Computed values

Formula  Space group  Case  Method  Remark  Result  measured
Bi2Na2O2SSe  P4mm  uniaxially strained by +0.75% along [001]  DFT-r2SCAN  -  a 4.032 Å; unit cell dimension c 9.465 Å; ρ 6.550 g cm⁻³; mean nearest-neighbor separation 2.538 Å; shortest bond length from Na to its first coordination sphere 2.700 Å; maximum first-shell bond length around sodium 2.851 Å  -
CaPtGe  P63/mmc  -  DFT-r2SCAN  -  a 4.259 Å; unit cell dimension c 8.119 Å; ρ 8.015 g cm⁻³; mean nearest-neighbor separation 2.702 Å  -
ordered Mg0.25Cd0.25Zn0.5O  P3m1  -  DFT-r2SCAN  -  a 3.313 Å; unit cell dimension c 10.80 Å; ρ 5.360 g cm⁻³; mean nearest-neighbor separation 1.988 Å  -
B2NAs  P-4m2  uniaxially strained by +1.6% along [001]  DFT-HSE06  -  a 2.962 Å; unit cell dimension c 4.335 Å; ρ 4.826 g cm⁻³; mean nearest-neighbor separation 1.777 Å; shortest bond length from N to its first coordination sphere 1.708 Å; maximum first-shell bond length around nitrogen 1.708 Å  -
Ni2Mn3  P4/mmm  -  DFT-PBEsol  doubtful  a 2.752 Å; unit cell dimension c 15.29 Å; ρ 8.090 g cm⁻³; mean nearest-neighbor separation 2.470 Å  -
Cr3Ta4  P6/mmm  uniaxially strained by +1.2% along [0001]  DFT-r2SCAN  -  a 4.852 Å; unit cell dimension c 5.300 Å; ρ 13.52 g cm⁻³; mean nearest-neighbor separation 2.591 Å; shortest bond length from Cr to its first coordination sphere 2.426 Å; maximum first-shell bond length around chromium 2.426 Å  -
HgCuAgGeSe4  I-4  -  DFT-r2SCAN  -  a 5.919 Å; unit cell dimension c 11.33 Å; ρ 6.361 g cm⁻³; mean nearest-neighbor separation 2.466 Å; shortest bond length from Ag to its first coordination sphere 2.626 Å; maximum first-shell bond length around silver 2.626 Å  -
chalcopyrite cadmium tin arsenide  I-42d  uniaxially strained by +3% along [110]  DFT-r2SCAN  -  a 6.236 Å; unit cell dimension c 11.81 Å; ρ 5.511 g cm⁻³; mean nearest-neighbor separation 2.634 Å; shortest bond length from As to its first coordination sphere 2.625 Å; maximum first-shell bond length around arsenic 2.687 Å  unstrained CdSnAs2 (chalcopyrite, I-42d): a = 6.094, c = 11.918 Å (x-ray diffraction), density 5.72 g/cm³
ordered In0.25Ga0.75P0.25As0.75  R3m  uniaxially strained by +2% along [1-100]  DFT-r2SCAN  -  a 4.099 Å; unit cell dimension c 39.70 Å; ρ 5.065 g cm⁻³; mean nearest-neighbor separation 2.462 Å; shortest bond length from As to its first coordination sphere 2.440 Å; maximum first-shell bond length around arsenic 2.570 Å  -
strontium diazenide  I4/mmm  -  DFT-r2SCAN  -  a 3.810 Å; unit cell dimension c 6.287 Å; ρ 4.207 g cm⁻³; mean nearest-neighbor separation 1.673 Å  a = 3.805, c = 6.296 Å (298 K, powder X-ray diffraction)
cobalt monosilicide  Pnma  under biaxial strain of +2.4% in the (001) plane  DFT-r2SCAN  -  a 5.376 Å; unit-cell edge length b 2.963 Å; unit cell dimension c 5.869 Å; ρ 6.184 g cm⁻³; mean nearest-neighbor separation 2.285 Å; shortest bond length from Co to its first coordination sphere 2.285 Å  unstrained CoSi (cubic, P213): density 6.65 g/cm³
Al2InP3  Imm2  -  DFT-PBEsol  -  a 3.956 Å; unit-cell edge length b 11.86 Å; unit cell dimension c 5.598 Å; ρ 3.309 g cm⁻³; mean nearest-neighbor separation 2.388 Å; shortest bond length from In to its first coordination sphere 2.519 Å  -
eta-Sn4Au  Ccce  uniaxially strained by -0.8% along [001]  DFT-r2SCAN  -  a 6.504 Å; unit-cell edge length b 12.07 Å; unit cell dimension c 6.480 Å; ρ 8.774 g cm⁻³; mean nearest-neighbor separation 2.890 Å; shortest bond length from Au to its first coordination sphere 2.890 Å  Sn4Au (Ccce): a = 6.516 Å (298 K, Bond X-ray diffractometry, on the paper's own axes); unstrained Sn4Au (Aea2): density 8.931 g/cm³ (297.8 K, specific gravity of alloy at this composition)
Al2La6NO  Fm-3m  -  DFT-PBEsol  -  a 9.991 Å; ρ 6.110 g cm⁻³; mean nearest-neighbor separation 2.694 Å  -
ordered Sc0.75In0.25N  Pmmm  -  DFT-r2SCAN  -  a 3.224 Å; unit-cell edge length b 4.557 Å; unit cell dimension c 6.417 Å; ρ 5.384 g cm⁻³; mean nearest-neighbor separation 2.256 Å; shortest bond length from Sc to its first coordination sphere 2.228 Å  -
Al2InP2Sb  Cm  uniaxially strained by -1.2% along [100]  DFT-r2SCAN  -  a 13.43 Å; unit-cell edge length b 4.136 Å; unit cell dimension c 5.858 Å; ρ 3.959 g cm⁻³; mean nearest-neighbor separation 2.436 Å; shortest bond length from Sb to its first coordination sphere 2.623 Å  -